Calculated properties

CdO (P42/mnm), (100) surface, 6.1 Å film; PBE+D3; calculated minimum direct energy gap: 0.639 eV; vs measured: bulk CdO (Fm-3m): smallest direct gap = 2.2 eV
gallium monosulfide (GaS) (P-6m2), free-standing 2D crystal, 4L; PBE+D3(BJ); ionization potential (IP): 5.7 eV; vs measured: GaS (P63/mmc): ionisation energy = 6.5 eV
GaAl3O6 (Cm), P substituting for O (site 1 of 6), 1 in 18; PBE0@PBE; calculated largest energy gap near the Fermi level: 2.628 eV; calculated energy gap between occupied and unoccupied states: 1.933 eV; net spin magnetic moment per cell: 1 μ_B; largest on-site spin moment: 0.234 μ_B; vs measured: GaAl3O6 (alloy, R-3c): band gap = 7.88 eV (film, XPS energy-loss onset)
tungsten molybdenum nitride (WMoN2) (P3m1), (11-20) facet, d_slab = 4.2 Å; LDA; surface energy: 2.9 J m⁻²